Calculated properties

[r²SCAN] Sc5Ir4Si10 (space group P4/mbm): B0 = 153 GPa
[HSE] tetragonal Cs3Re2OF10 (space group I4/mmm): calculated lowest direct bandgap = 1.80 eV
[r²SCAN] monoclinic Rb5IrO6 (space group C2/m): magnetization M = 0.2 μB/atom
[r²SCAN] monoclinic TaCrSi4 (space group C2/m): average QTAIM atomic volume of Ta = 13.4 Å³, average QTAIM atomic volume of Cr = 10.4 Å³, average QTAIM atomic volume of Si = 13.7 Å³
[r²SCAN] ScPd2Sn2 (space group Pmmn): real part of the relative permittivity at 633 nm = 1.8, absorptive part ε2 of the complex permittivity for 633 nm light = 19
[r²SCAN+rVV10] orthorhombic SrLaAuTe3 (space group Pnma): V/N = 32 A^3/atom
[HSE] AsP (space group P-3m1): calculated band-gap energy = 0.2 eV; vs experiment: AsP (alloy, Cmce): band gap = 0.23 eV (FTIR absorption)
[r²SCAN] tetragonal AcRePO (space group P4/nmm): ε″ (interband, 3 eV) = 2.9, ε″ (interband, 5 eV) = 5.3
[r²SCAN] Y3CSe (space group C2/c): V/N = 24 A^3/atom
[r²SCAN] HfTiZn2 (space group P4/mmm): average Hf Bader charge = 1.04 e, average Ti Bader charge = 1.09 e, average Zn Bader charge = -1.06 e
[r²SCAN] rhombohedral Sr3Ni2Al7 (space group R-3m): Drude plasma frequency = 4.28 eV, vF,rms = 5.29 ×10⁵ m/s, bulk resistivity × electron mean free path = 15.0 ×10⁻¹⁶ Ω m², lowest Drude plasma frequency = 4.07 eV, maximum plasma energy ħω_p = 4.38 eV, ρλ product along the best axis = 14.4 ×10⁻¹⁶ Ω m²
[HSE] monoclinic Li6Br5Cl (space group C2/m): calculated lowest direct bandgap = 6.30 eV, calculated electronic band gap Eg with SOC included = 6.12 eV, calculated smallest direct gap including spin–orbit coupling (SOC) = 6.12 eV
[r²SCAN+rVV10 shifted to the HSE06 gap] La2SnI2 (space group P-3m1): n(E ⊥ c) at 589 nm = 1.89, RI at 589 nm (along c) = 3.08
[r²SCAN] Sc3BBi (space group Pm-3m): formation energy from the elements = -0.7 eV/atom
[r²SCAN+U] triclinic manganese(II) phosphate (space group P-1): Curie–Weiss temperature = -53 K
[r²SCAN shifted to the HSE06 gap] Na2YMoO4(PO4) (space group Ibca): refractive index along the a axis at 589 nm = 1.74, refractive index for 589 nm light polarised parallel to the b-axis = 1.79, RI at 589 nm (along c) = 1.75
[r²SCAN] tetragonal NiCu12Zn3 (space group P4/mmm): shear modulus G = 54.1 GPa, Young's modulus (Y) = 145 GPa, Poisson ratio (ν) = 0.34, density = 9.02 g cm⁻³, K = 156 GPa, universal anisotropy index A^U = 2.0
[r²SCAN] tetragonal Y8Al (space group I4/mmm) (remark: metallic, and in good metals electrons carry most of the heat): K/μ = 1.82, P-wave velocity VP = 4.00 km s⁻¹, transverse elastic wave velocity vt = 2.25 km s⁻¹, average speed of sound = 2.51 km s⁻¹, Debye temp. = 237 K, amorphous limit of the lattice thermal conductivity = 0.48 W m⁻¹ K⁻¹
[r²SCAN] monoclinic TaW5 (space group C2/m): stiffness coefficient c44 = 133 GPa, stiffness coefficient c55 = 141 GPa, stiffness coefficient c66 = 132 GPa, stiffness coefficient c15 = 12.6 GPa, stiffness coefficient c25 = 0.3 GPa, stiffness coefficient c35 = -13.0 GPa
[r²SCAN+U] tetragonal vanadium(IV) carbonate (space group I-42d): average QTAIM atomic volume of V = 6.8 Å³, average QTAIM atomic volume of C = 3.4 Å³, average QTAIM atomic volume of O = 14.3 Å³
[r²SCAN] La6ScAg5 (space group Cmmm): N_5d(EF) of La in states/(eV·La atom) = 0.98, N_4f(EF) of La in states/(eV·La atom) = 0.095, N_3d(EF) of Sc in states/(eV·Sc atom) = 0.99, N_4d(EF) of Ag in states/(eV·Ag atom) = 0.073
[r²SCAN+U] Rb2MnSbF6 (space group I4/mmm): basal-plane hole effective mass = 24 mₑ, mh* (∥ c) = 3.4 mₑ
[r²SCAN+rVV10] orthorhombic KAuPuS3 (space group Cmcm): E above hull = 5 meV/atom, cohesive energy (E_coh) = 4.30 eV/atom, density = 6.54 g cm⁻³, ΔEf with SOC = -1.362 eV/atom
[r²SCAN] orthorhombic NiSn2 (space group Cmce): real part of the relative permittivity at 633 nm = 2.0, absorptive part ε2 of the complex permittivity for 633 nm light = 35